Simulation summary

| Compound | Space group | Case | Theory | Remark | Result | measured |
|---|---|---|---|---|---|---|
| MgFeO2 | P4/mmm, tetragonal | - | DFT (LDA) | - | density of states within about 0.2 eV of the Fermi energy 0.711 states/eV per atom; ⟨vF⟩ 2.315 10⁵ m/s; spin polarization near the Fermi level -62.39 %; largest on-site spin moment 3.373 μ_B | - |
| permingeatite (Cu3SbSe4) | - | - | DFT-r2SCAN | - | density of states within about 0.2 eV of the Fermi energy 0.258 states/eV per atom | - |
| MgSc2CSn | P4/mmm | - | optB86b-vdW | - | density of states within about 0.2 eV of the Fermi energy 0.143 states/eV per atom | - |
| TiV2Sn | Ama2, orthorhombic | on the lattice of TiNb2Sn | revTPSS | - | density of states within about 0.2 eV of the Fermi energy 1.273 states/eV per atom; spin polarization near the Fermi level -29.55 %; largest on-site spin moment 1.305 μ_B | - |
| Tl3RbS2 | P-4m2, tetragonal | at 0.5 GPa | WC | - | density of states within about 0.2 eV of the Fermi energy 0.030 states/eV per atom | - |
| Mg2TiSn | P4/mmm | - | AM05 | - | density of states within about 0.2 eV of the Fermi energy 0.621 states/eV per atom; ⟨vF⟩ 3.756 10⁵ m/s | - |
| VRu2Si | Fm-3m | at 7.5 GPa | r2SCAN+SOC | not the ground state | density of states within about 0.2 eV of the Fermi energy 0.531 states/eV per atom; largest on-site spin moment 1.025 μ_B; largest orbital moment magnitude on any atom 0.007 μ_B | - |
| Ba2Ag2AsBi | P-6m2 | - | DFT-HSE06 | - | density of states within about 0.2 eV of the Fermi energy 0.009 states/eV per atom; Voigt–Reuss–Hill shear modulus 26.48 GPa; VRH-averaged elastic modulus E 65.42 GPa; elastic stiffness c11 95.12 GPa; elastic stiffness c12 33.86 GPa; elastic stiffness c13 19.65 GPa | - |
| CMo2 | P-3m1 | - | DFT-r2SCAN | - | density of states within about 0.2 eV of the Fermi energy 0.474 states/eV per atom; ⟨vF⟩ 6.414 10⁵ m/s | - |
| YTi2InC | P4/mmm, tetragonal | on the lattice of ScTi2InC | rev-vdW-DF2 | - | density of states within about 0.2 eV of the Fermi energy 0.676 states/eV per atom | - |
| Ti3Cu4 | I4/mmm, tetragonal | - | HISS | - | density of states within about 0.2 eV of the Fermi energy 0.305 states/eV per atom; spin polarization near the Fermi level 4.88 %; largest on-site spin moment 0.693 μ_B | ordered moment 0.17 μB (single crystal, for Ti, 5 K, single-crystal neutron diffraction) |
| MnGe | P6/mmm | - | DFT-HSE06 | - | density of states within about 0.2 eV of the Fermi energy 0.346 states/eV per atom; spin polarization near the Fermi level -5.94 %; largest on-site spin moment 4.122 μ_B | MnGe (B20 cubic, P213): ordered moment 1.83 μB (for Mn, 10 K, neutron powder diffraction) |
| Mn2CoGe | F-43m, cubic | - | DFT (LDA) | - | density of states within about 0.2 eV of the Fermi energy 0.844 states/eV per atom; ⟨vF⟩ 1.314 10⁵ m/s; spin polarization near the Fermi level 91.34 %; largest on-site spin moment 2.402 μ_B | - |
| HfNbO4 | I-4m2, tetragonal | at 16 GPa | HSE03 | - | density of states within about 0.2 eV of the Fermi energy 0.496 states/eV per atom | - |
| TaNbN | P4/nmm, tetragonal | - | DFT-HSE06 | - | density of states within about 0.2 eV of the Fermi energy 0.412 states/eV per atom | - |
| Ti4IrPd | P4/mmm, tetragonal | - | DFT-PBEsol | - | density of states within about 0.2 eV of the Fermi energy 0.591 states/eV per atom; Voigt–Reuss–Hill shear modulus 78.93 GPa; VRH-averaged elastic modulus E 205.6 GPa; elastic stiffness c11 269.4 GPa; elastic stiffness c12 126.5 GPa; elastic stiffness c13 142.4 GPa | - |
| HfTiMnNi | P4mm, tetragonal | - | MS-PBEl | - | density of states within about 0.2 eV of the Fermi energy 0.659 states/eV per atom; ⟨vF⟩ 3.522 10⁵ m/s | - |
| NiAlAs | F-43m, cubic | - | DFT (LDA) | - | density of states within about 0.2 eV of the Fermi energy 0.233 states/eV per atom; ⟨vF⟩ 6.006 10⁵ m/s; Voigt–Reuss–Hill shear modulus 45.42 GPa; VRH-averaged elastic modulus E 122.8 GPa; elastic stiffness c11 181.7 GPa; elastic stiffness c12 116.7 GPa | - |
| ZrV2S2Se4 | C2/m, monoclinic | - | BEEF-vdW | - | density of states within about 0.2 eV of the Fermi energy 0.473 states/eV per atom; spin polarization near the Fermi level 73.25 %; largest on-site spin moment 1.106 μ_B | - |
| Ru2CuAl | Fm-3m, cubic | - | DFT-PBEsol | - | density of states within about 0.2 eV of the Fermi energy 1.179 states/eV per atom; ⟨vF⟩ 3.630 10⁵ m/s; Voigt–Reuss–Hill shear modulus 101.9 GPa; VRH-averaged elastic modulus E 266.4 GPa; Drude plasma energy ħω_p averaged over directions 6.650 eV; orientation-averaged ρλ product 5.285 10⁻¹⁶ Ω m² | - |
| Mo2CGe | R3m, rhombohedral | - | r2SCAN+SOC | - | density of states within about 0.2 eV of the Fermi energy 0.558 states/eV per atom; ⟨vF⟩ 4.636 10⁵ m/s | - |
| TaSi | P213, cubic | - | rMS-RPBEl | - | density of states within about 0.2 eV of the Fermi energy 0.315 states/eV per atom | - |
| TaMo5 | P2/m | +2% uniaxial strain along [100], other dimensions held | DFT-r2SCAN | - | density of states within about 0.2 eV of the Fermi energy 0.483 states/eV per atom; total energy per atom referenced to zero strain 7.733 meV per atom; stress along the uniaxial loading direction (positive for tension) 7.640 GPa | - |
| LaBr2 | R3m | -1.2% biaxial strain in the (0001) plane | rVV10 | doubtful: the average over energy may be far from the value at the Fermi level itself, and can even change the other way | density of states within about 0.2 eV of the Fermi energy 1.492 states/eV per atom | - |
| BaAg2GaS4 | I-42m, tetragonal | - | DFT-r2SCAN | - | density of states within about 0.2 eV of the Fermi energy 0.390 states/eV per atom | - |
| V6CO2 | P-31m | - | MS1 | - | density of states within about 0.2 eV of the Fermi energy 0.751 states/eV per atom | - |
| SnGe | P-3m1 | +1.6% biaxial strain in the (0001) plane | BEEF-vdW | - | density of states within about 0.2 eV of the Fermi energy 0.229 states/eV per atom; ⟨vF⟩ 3.566 10⁵ m/s; total energy per atom referenced to zero strain 4.020 meV per atom; average in-plane normal stress (+ tensile, − compressive) 1.261 GPa | - |
| Sc4RuIr3 | I4/mmm, tetragonal | - | DFT-r2SCAN | - | density of states within about 0.2 eV of the Fermi energy 0.296 states/eV per atom | - |
| Y3Ag2Al | P-3m1, trigonal | - | DFT-PBEsol | - | density of states within about 0.2 eV of the Fermi energy 0.768 states/eV per atom; Voigt–Reuss–Hill shear modulus 27.75 GPa; VRH-averaged elastic modulus E 73.87 GPa; elastic stiffness c11 112.0 GPa; elastic stiffness c12 61.12 GPa; elastic stiffness c13 45.20 GPa | - |
| TiTaAl6 | P4/mmm, tetragonal | - | PBEsol+SOC | - | density of states within about 0.2 eV of the Fermi energy 0.281 states/eV per atom | - |
| Sc3Zn2Sn | P4/mmm, tetragonal | - | DFT-PBEsol | - | density of states within about 0.2 eV of the Fermi energy 0.685 states/eV per atom; Voigt–Reuss–Hill shear modulus 40.38 GPa; VRH-averaged elastic modulus E 103.8 GPa; elastic stiffness c11 109.8 GPa; elastic stiffness c12 63.73 GPa; elastic stiffness c13 66.39 GPa | - |
| BaMgAl | I4/mmm, tetragonal | -1% uniaxial strain along [110] | DFT-r2SCAN | - | density of states within about 0.2 eV of the Fermi energy 0.627 states/eV per atom; total energy per atom referenced to zero strain 0.418 meV per atom; stress along the uniaxial loading direction (positive for tension) -0.474 GPa | - |